crystal & symmetry & system & functional & result & experimental value \\
\hline
CsCl-type CsI & Pm-3m & (110) surface & HSE06, as a correction to r²SCAN+rVV10 & ionisation energy by HSE06 5.81 eV; electron affinity by HSE06 0.84 eV & CsI (Pm-3m): ionisation energy 6.45 eV (photoelectric threshold), electron affinity 0.1 eV \\
Ba$_{3}$In$_{2}$O$_{5}$Cl$_{2}$ & I4/mmm & - & r2SCAN meta-GGA & volume 18.9 Å³ per atom & volume 18.64 Å³/atom (diffraction) \\
SrTa$_{2}$O$_{4}$ & Pmmn & - & r2SCAN meta-GGA & net magnetic moment 0.00 μB per atom & - \\
Al$_{32}$AsP$_{31}$ & P-43m & neutral V$_\text{Al}$ center, Al-rich & r2SCAN meta-GGA & formation energy 5.23 eV & - \\
Li2ThTe3 & Fddd & (010) surface & r2SCAN meta-GGA & ionization potential 5.20 eV & - \\
Cd$_{16}$Zn$_{16}$OTe$_{31}$(001) slab & Cmm2 & - & r2SCAN meta-GGA & surface energy 0.44 J/m² & - \\
Ba$_{2}$Al$_{3}$O$_{6}$ & I-43m & - & DD-r²SCANH with spin-orbit coupling & calculated band gap 0.64 eV & - \\
RaZnAlSbTe$_{2}$ & P222$_{1}$ & - & r²SCAN+D4 & volume 32.5 Å³ per atom & - \\
ThNiCu$_{2}$ & R-3m & - & r2SCAN meta-GGA & shear modulus 41 GPa; Young's modulus 112 GPa & - \\
Cu(O$_{2}$)$_{2}$ & Pnnm & - & r²SCAN+U+rVV10 & volume 9.7 Å³ per atom & - \\
LuTiN$_{2}$ & R-3m & - & r2SCAN meta-GGA & net magnetic moment 0.00 μB per atom & - \\
Li2LaAlTe4 & I-42m & (100) surface & r²SCAN+rVV10 & surface energy 0.37 J/m² & - \\
Lu$_{9}$V$_{6}$C$_{14}$ & C2/m & - & r2SCAN meta-GGA & net magnetic moment 0.00 μB per atom & - \\
Zr$_{2}$NbC$_{3}$ & C2/m & - & r2SCAN meta-GGA & density 6.96 g/cm³; energy above competing phases -1 meV/atom; cohesive energy 7.68 eV/atom; states at Fermi level 0.27 per eV per atom & - \\
TaWB & P3m1 & - & r2SCAN meta-GGA & volume 13.7 Å³ per atom & - \\
Lu$_{8}$O$_{11}$ & P1 & - & r2SCAN meta-GGA & shear modulus 69 GPa; Young's modulus 178 GPa & - \\
TaSi$_{2}$ & I4/mmm & - & r2SCAN meta-GGA & density 9.05 g/cm³; cohesive energy 6.14 eV/atom; states at Fermi level 0.259 per eV per atom & TaSi2 (C40, P6222): density 9.07 g/cm³ \\
MgTi$_{2}$O$_{2}$(PO$_{4}$)$_{2}$ & P2$_{1}$/c & - & r²SCAN+rVV10 & volume 11.4 Å³ per atom & - \\
GaCr$_{14}$Te$_{28}$ & P-3 & - & r²SCAN+rVV10 & exfoliation energy 30.3 meV/Å²; exfoliation energy without the dispersion term 12.2 meV/Å² & - \\
Sc$_{15}$N$_{17}$ & P4/mmm & - & r²SCAN+rVV10 & volume 11.7 Å³ per atom & - \\
CsZr3Te2 & Cmcm & - & rev-vdW-DF2 & volume 28.6 Å³ per atom & - \\
MgCoCrO₄ & No. 91 & - & r2SCAN meta-GGA & volume 9.9 Å³ per atom & - \\
ScZrPd & P4/nmm & - & r2SCAN meta-GGA & density 6.71 g/cm³; energy above competing phases 69 meV/atom; cohesive energy 5.14 eV/atom; states at Fermi level 0.63 per eV per atom & - \\
Pd$_{2}$AlO$_{6}$ & P2/m & - & r2SCAN meta-GGA & bulk modulus 202 GPa & - \\